- monoclinic VHfSe$_{2}$Te$_{2}$ (space group #6), atomically thin sheet, 2-layer slab: PBE+D3(BJ) DOS within ~0.2 eV of E$_{F}$ 0.478 states/eV per atom, spin polarization near the Fermi level 62.42 %, maximum atom-resolved spin moment 1.449 Bohr magnetons
- cubic MgO (space group #225): hybrid DFT (HSE06) calculated width of the largest electronic gap close to E$_{F}$ 6.202 eV, calculated energy separation between the highest filled and lowest empty states 6.202 eV; vs experiment: band gap = 7.8 eV (magnesia)
- tetragonal In$_{2}$NiCo (space group #123), (110)-oriented surface, d$_{slab}$ = 4.4 Å: DFT (PBEsol) γ$_{surf}$ 1.22 J/m²
- antifluorite Mg$_{2}$Ge: DFT (LDA) bulk modulus K 58 GPa; vs experiment: bulk modulus = 54.6 GPa (Voigt average from measured stiffnesses)
- 2H-SiC, (10$\bar{1}$0)-oriented surface, slab thickness 10.7 Å, H-passivated: DFT (PBE) calculated E$_{g}$ 2.76 eV; vs experiment: bulk SiC (2H, P63mc): band gap = 3.2 eV
- tetragonal ordered Zn$_{0.5}$Hg$_{0.5}$Te (space group #115): SCAN calculated E$_{g}$ 0.20 eV
- GeAs (space group I4mm), (100) surface, 5.6 Å film: WC calculated E$_{g}$ 0.00 eV; vs experiment: bulk GeAs (monoclinic layered, C2/m): band gap = 0.8 eV (single crystal, 77 K, scanning tunnelling spectroscopy)
- rhombohedral BaCP$_{2}$ (space group #166): DFT (LDA) (remark: doubtful: it includes the strain energy of another functional's geometry) formation energy from the elements 0.01 eV atom⁻¹
- monoclinic AlB$_{3}$N$_{4}$ (space group #8): DFT (PBEsol) cell volume per atom 7.0 Å^3/atom
- hexagonal close-packed Rh, (0001)-oriented surface, d$_{slab}$ = 10.8 Å: DFT (LDA) DOS within ~0.2 eV of E$_{F}$ 1.660 states/eV per atom
- cubic Si$_{2}$C (space group #227), (001)-oriented surface, d$_{slab}$ = 10.1 Å: PET-OMAD-S (machine-learned potential) γ$_{surf}$ 0.91 J/m²
- CoCuAl2 (space group P4/mmm), (110) surface, 8.1 Å film: PET-OMat-S (machine-learned potential) γ$_{surf}$ 1.54 J/m²
- tetragonal ordered Sn$_{0.5}$Si$_{0.5}$O$_{2}$ (space group #141): DFT (PBEsol) cell volume per atom 10.7 Å^3/atom
- ordered Sb$_{2}$S$_{1.5}$Te$_{1.5}$, neutral vacancy on the S sublattice ($\mathrm{V_{S}}$) (3-fold site) in a sheet, supercell of 20 atoms: HSE06@PBE E$_{vac}$ − E$_{VBM}$ 4.89 eV
- CsCl-type ZnY, Cu-on-Zn substitution ($\mathrm{Cu_{Zn}}$), 1 out of 16: DFT (PBEsol) energy of substitution 0.31 eV
- rhombohedral GaInS$_{3}$ (space group #161), (11$\bar{2}$0)-oriented surface, d$_{slab}$ = 12.7 Å: HSE06@PBE calculated E$_{g}$ 2.41 eV; vs experiment: bulk GaInS3 (P61): band gap = 2.73 eV (imaging spectroscopic ellipsometry)
- tetragonal NiRhAs (space group #129), (100)-oriented surface, d$_{slab}$ = 5.3 Å: DFT (PBEsol) γ$_{surf}$ 1.76 J/m²
- tetragonal ordered W$_{0.5}$Mo$_{0.5}$O$_{3}$ (space group #99), N-on-O substitution ($\mathrm{N_{O}}$) (next to 1 W), x_N = 16.7%: LAK M$_{tot}$ per cell 1 Bohr magnetons, maximum atom-resolved spin moment 0.498 Bohr magnetons
- trigonal NbHfN$_{2}$ (space group #164), W-on-Nb substitution ($\mathrm{W_{Nb}}$), 1 out of 8: DFT (LDA) energy of substitution 2.17 eV
- rhombohedral CrCuS$_{2}$ (space group #160), (11$\bar{2}$0)-oriented surface, d$_{slab}$ = 5.2 Å: DFT (PBEsol) average nearest-neighbor distance ⟨d$_{NN}$⟩ 2.232 Å, film thickness measured between the outermost atomic centers 3.686 Å, shortest interatomic contact 2.175 Å
- tetragonal GaSb (space group #119), (100)-oriented surface, d$_{slab}$ = 13.6 Å: PET-MAD-S 1.6 (machine-learned potential) γ$_{surf}$ 0.44 J/m²
- tetragonal ordered Ge$_{0.5}$Si$_{2.5}$N$_{4}$ (space group #82), neutral vacancy on the Si sublattice ($\mathrm{V_{Si}}$) (site 1 of 2), supercell of 28 atoms: DFT (PBE) M$_{tot}$ per cell 4 Bohr magnetons, maximum atom-resolved spin moment 0.455 Bohr magnetons
- GeTe (space group P63/mmc), (10-10) surface, 11.0 Å film: DFT (PBE) calculated E$_{g}$ 0.00 eV; vs experiment: bulk GeTe (distorted rock salt, R3m): band gap = 0.6 eV
- CsHClF (space group Ima2), (010) surface, 10.3 Å film: DFT (PBEsol) E$_{vac}$ − E$_{VBM}$ 6.63 eV
- trigonal ordered Mg$_{0.75}$Zn$_{0.25}$O (space group #156): TPSS calculated E$_{g}$ 2.24 eV
- BaZnO2 (space group P3121): HSE06@PBE calculated E$_{g}$ 4.04 eV
- orthorhombic Sb$_{2}$Se$_{3}$ (space group #62), atomically thin sheet, 2-layer slab: PET-MAD-S 1.6+D3(BJ) (machine-learned potential) cleavage energy 0.43 J/m²
- LiAg3Cl4 (space group C2/m), (100) surface, 6.4 Å film: HSE06@PBE calculated E$_{g}$ 3.42 eV
- rhombohedral Cd$_{6}$SSe$_{5}$ (space group #146), neutral vacancy on the Se sublattice ($\mathrm{V_{Se}}$) (site 2 of 3), 24-atom cell, μ$_{i}$ = μ$_{i}$(pure element): DFT (r2SCAN) formation enthalpy 3.13 eV
- TaWSi4 (space group Cmmm), (010) surface, 8.0 Å film: DFT (r2SCAN) DOS within ~0.2 eV of E$_{F}$ 0.322 states/eV per atom
- monoclinic SnGeSb$_{2}$Te$_{5}$ (space group #8), (010)-oriented surface, d$_{slab}$ = 6.2 Å: DFT (r2SCAN) average nearest-neighbor distance ⟨d$_{NN}$⟩ 2.785 Å, film thickness measured between the outermost atomic centers 3.603 Å, shortest interatomic contact 2.699 Å
- trigonal ordered Cd$_{0.5}$Zn$_{0.5}$Te (space group #156), (11$\bar{2}$0)-oriented surface, d$_{slab}$ = 8.8 Å: HSE06@PBE calculated E$_{g}$ 2.50 eV